Calculated properties

MgZn2O3 (magnesium zinc oxide) (#31) by vdW-DF3-opt1 → theoretical smallest direct gap 1.211 eV [measured: MgZn2O3 (alloy, P63mc): band gap 3.99 eV (film, optical transmission)]
ZnAu2F8 (zinc gold fluoride) (#14) by DD-RSH-CAM → theoretical widest gap near the Fermi level 7.755 eV, theoretical gap between filled and empty levels 7.755 eV
SrRuFeO6 (strontium ruthenium iron oxide) (#149), (11-20) face, 10.1 Å film by r2SCAN → surface energy 0.70 J/m2
α-quartz SiO2 (P3221), Au substituting for Si, 8.33% Au by r2SCAN → net spin moment of the cell 1 μB, largest spin moment on one atom 0.267 μB
V5Mo2, (100) film, about 9 Å thick ({332} on the underlying cubic axes) by PBEsol → theoretical band gap 0.00 eV
ε-molybdenum(VI) oxide, Mo-site Zn (Zn_Mo), 25% Zn by PBEsol+U → net spin moment of the cell 4 μB, largest spin moment on one atom 1.345 μB
WMoSeTe3 (Pmn21), sheet, 1 layer by HSEsol (remark: doubtful) → electron affinity 3.88 eV
intermetallic Y5Ir2In4 (#55), neutral In vacancy (V_In) (13-fold site), 44-atom cell by r2SCAN → density of states within about 0.4 eV of the Fermi level 0.545 states/eV per atom
beta-GaSe (P63/mmc), Au substituting for Ga, 1 in 16 by rVV10 (remark: doubtful) → substitution energy 1.77 eV
intermetallic YPd7 (#225) by AM05 (remark: doubtful) → density of states within about 0.4 eV of the Fermi level 1.107 states/eV per atom
RuCo2Al, (110) film, about 8 Å thick, with Ga for the outermost Al by HSE06 (remark: doubtful) → work function 4.77 eV
Y2Sc5N7 (yttrium scandium nitride) (#12), (100) face, 10.2 Å film by r2SCAN → electron affinity 2.08 eV